Within r2SCAN+rVV10, K3Cu8Te2S4 (C2/m) is found to have a modulus of rigidity (G) of 23 GPa and a Young modulus of 59 GPa.
Within DFT (r2SCAN), Ti2TaGe2(201) surface (P4/mbm, tetragonal) is found to have a work function Φ of 4.46 eV.
Ca2AlNbO6 (P21/c) was studied in hybrid DFT (HSE06), where its heat of formation equals -3.10 eV atom⁻¹.
Experiment gives NdNiGa2 (Cmmm) a volume of 19.02 Å³/atom (diffraction). NdNiGa2 (Cmmm, orthorhombic) was studied in r2SCAN+rVV10, where its V/N equals 18.6 Å3/atom.
GePN3 (P2_1, monoclinic) was studied in hybrid DFT (HSE06), where its a-axis lattice thermal conductivity at 300 K (BTE, HSE06) equals 56.75 W/(m·K), its lattice thermal conductivity along the b axis at 300 K from the Boltzmann transport equation with HSE06 equals 65.77 W/(m·K), its component of the lattice thermal conductivity tensor along c at 300 K (DFT-HSE06, BTE) equals 52.85 W/(m·K), its κ-weighted median phonon MFP (HSE06, BTE, 300 K) equals 390.7 nm, its Tr(κ_L)/3 of the isotope-pure crystal at 300 K from the phonon Boltzmann equation with HSE06 equals 60.87 W/(m·K) and its τ_4ph⁻¹/τ_tot⁻¹ for heat-carrying phonons at T = 300 K (HSE06, Boltzmann equation) equals 3.2 %.
Sc4Al4O11 (P1) was studied in DFT (r2SCAN), where its bulk modulus B_0 equals 209 GPa.
Within perturbation theory (r2SCAN), Ga4SnSb2Te (I-4, tetragonal) (temperature: 600, bands: hse06, carriers: electrons, doping: 19) is found to have an electronic dielectric constant supplied to AMSET of 15.8.
SrZn2O3 (Immm, orthorhombic) was studied in an optimally tuned hybrid (PBE-based), where its tuned SR EXX fraction equals 26.3 % and its Wannier function spread (tuning orbital) equals 1.15 Å².
Sc3AsTe2 (C2/m) was studied in r2SCAN+rVV10, where its bulk modulus B_0 equals 75 GPa.
TaSbO5 (C2/c, monoclinic) was studied in r2SCAN+rVV10, where its crystallographic density D_x equals 7.51 g/cc, its decomposition energy (negative if stable) equals 19 meV atom⁻¹ and its cohesion energy equals 5.94 eV atom⁻¹.
Ti2GeSi3 (C222_1, orthorhombic) was studied in DFT (r2SCAN), where its V/N equals 14.4 Å3/atom.
Within r2SCAN+rVV10, BiNiTe (P2_13, cubic) is found to have a crystallographic density D_x of 9.86 g/cc, a decomposition energy (negative if stable) of 10 meV atom⁻¹, a cohesion energy of 3.49 eV atom⁻¹ and an electronic density of states at the Fermi level N(E_F) of 0.54 per eV per atom.